Calculated properties

When a sheet of ordered SnSe1.5Te0.5 (#31) (1 ML) is calculated with r2SCAN+D3(BJ), the theoretical smallest direct gap is 0.365 eV.
We ran DFT-HSE06 on a (100) slab of magnesium gold gallium selenide Mg2AuGaSe4 (#121) (8.9 Å thin film) and found that its theoretical smallest direct gap is 2.219 eV.
Measurements on bulk SrP2 (P21/c) find a smallest direct gap of 1.5 eV (UV-vis spectroscopy). We ran DFT-HSE06 on the (001) surface of SrP2 (P21/c) (5.9 Å film) and found that its theoretical smallest direct gap is 0.887 eV.
In experiments on bulk SrTa2O6 (orthorhombic, Pnma), the band gap is 4.4 eV. When a (010) slab of SrTa2O6 (strontium metatantalate) (#12) (3.9 Å thin film) is calculated with DFT-HSE06, the theoretical smallest direct gap is 4.989 eV.
We ran DFT-r2SCAN on a (100)-oriented Ga3NP2 surface (#119) (3.6 Å thin film) and found that its theoretical smallest direct gap is 1.342 eV.
We ran DFT-HSE06 on the (010) surface of Li3NbO4 (Pmn21) (11.2 Å film) and found that its theoretical smallest direct gap is 6.597 eV.
We ran DFT-r2SCAN on a (11-20)-oriented ordered K1.5Na1.5Bi surface (#156) (8.4 Å thin film) and found that its theoretical smallest direct gap is 0.210 eV.
When SnGe3Se3Te (R3m) is calculated with DFT-r2SCAN, the theoretical smallest direct gap is 0.597 eV.
We ran HISS on a (010)-oriented ordered Cd0.8Hg0.2Se0.2Te0.8 surface (#8) (9.1 Å thin film) and found that its theoretical smallest direct gap is 2.176 eV.
When a (110) slab of cesium silver sulfide CsAgS3 (#15) (10.3 Å thin film) is calculated with DFT-HSE06 (remark: doubtful: a label or description may not fit the structure that was computed), the theoretical smallest direct gap is 2.585 eV.
When a (11-20)-oriented ordered In0.5Ga0.5F3 surface (#148) (10.3 Å thin film) is calculated with GAM, the theoretical smallest direct gap is 3.548 eV.
When the (100) surface of Sr2ZnSb2 (Cmc21) (9.2 Å film) is calculated with DFT-HSE06, the theoretical smallest direct gap is 1.097 eV.
We ran HISS on a (100)-oriented ordered BeSn0.5Si0.5P2 surface (#82) (13.1 Å thin film) and found that its theoretical smallest direct gap is 0.552 eV.
Measurements on bulk SrRu2O6 (P-31m) find a band gap of 0.4 eV (single crystal, 10 K, Ru L3 RIXS). We ran DFT-PBEsol on a (10-11) slab of strontium ruthenium oxide SrRu2O6 (#193) (4.1 Å thin film) and found that its theoretical smallest direct gap is 0.148 eV.
When a (11-20) slab of indium bismuth telluride InBiTe2 (#160) (6.6 Å thin film) is calculated with TASK, the theoretical smallest direct gap is 0.856 eV.
When a (001)-oriented beta-plumbic oxide surface (#136) (3.4 Å thin film) is calculated with DFT-HSE06, the theoretical smallest direct gap is 2.547 eV.